Crystal; Symmetry; System; Functional; Result; measured
ZrTaMoSi6; P2; -; PBEsol; average volume per atom 14.5 A^3/atom; -
B2 CdAu; Pm3̄m, cubic; -0.5% biaxial strain parallel to (110); WC; "density of states within about 0.2 eV of the Fermi energy 0.247 states/eV per atom; average band velocity magnitude at EF 15.07 10⁵ m/s"; -
hexagonal HfTe; P6̄m2, hexagonal; -; LDA; density of states within about 0.2 eV of the Fermi energy 0.122 states/eV per atom; -
altaite (PbTe); -; uniaxial strain ∥ [001]: -1%; PBE; average volume per atom 35.1 A^3/atom; unstrained PbTe (Fm-3m): volume 33.60 Å³/atom (diffraction)